| Crystal | Space group | Case | Method | Remark | Result | lab value |
|---|---|---|---|---|---|---|
| HfPt₃SSe₇ | Pm, monoclinic | - | PBE | - | DOS within ~0.4 eV of E_F 0.177 states/eV per atom | - |
| Pt₃PdSi₂ | Amm2, orthorhombic | +2% equibiaxial strain in (010), other strain components zero | PBEsol | - | DOS within ~0.4 eV of E_F 0.197 states/eV per atom; elastic strain energy 15.79 meV atom⁻¹; half-trace of the in-plane stress tensor (compression negative) 8.321 GPa | - |
| W₃SnSSe₇ | P3m1, trigonal | (0001) in-plane biaxial strain of -2.4% | GFN1-xTB (tight binding) | doubtful: it relaxed to a cell whose proportions differ from the given one's by over 8% | DOS within ~0.4 eV of E_F 0.203 states/eV per atom; elastic strain energy 5.188 meV atom⁻¹; half-trace of the in-plane stress tensor (compression negative) -0.882 GPa | - |
| EuCo2Al9 | P6/mmm | at 15 GPa | SCAN | doubtful | DOS within ~0.4 eV of E_F 0.431 states/eV per atom; near-E_F spin polarization 62.92 % | - |
| Mg3PdCu8 | P-4m2 | +6.75% shear strain between [100] and [001] | revPBE | - | DOS within ~0.4 eV of E_F 0.350 states/eV per atom | - |
| Mn | Fmmm, orthorhombic | - | r2SCAN | - | DOS within ~0.4 eV of E_F 1.159 states/eV per atom; maximum site-projected spin moment 2.369 Bohr magnetons | Mn (I-43m): ordered moment = 0.6 μB (for Mn) |
| PdPt₃Ni₄Si₈ | Pm, monoclinic | at p = 10 GPa | RPBE | - | DOS within ~0.4 eV of E_F 0.266 states/eV per atom | - |
| CaPtGa | Pnma, orthorhombic | - | PBEsol | - | DOS within ~0.4 eV of E_F 0.530 states/eV per atom | - |
| FeNi₂O₄ | Fd3̄m, cubic | (001) in-plane biaxial strain of +1.5% | r2SCAN+rVV10 | doubtful | DOS within ~0.4 eV of E_F 0.766 states/eV per atom | - |
| Ba₃TaTi₂O₉ | P4/mmm, tetragonal | - | revPBE | - | DOS within ~0.4 eV of E_F 0.190 states/eV per atom; maximum site-projected spin moment 0.188 Bohr magnetons | - |
| HfVSe4 | Pc | - | LAK | - | DOS within ~0.4 eV of E_F 0.335 states/eV per atom; near-E_F spin polarization 78.94 %; maximum site-projected spin moment 1.737 Bohr magnetons | - |
| CuAl2-type CrSb2 | I4/mcm | no spin | PBE | - | DOS within ~0.4 eV of E_F 1.156 states/eV per atom; energy referenced to the state obtained from a ferromagnetic (FM) initial guess 238.7 meV per Cr atom | - |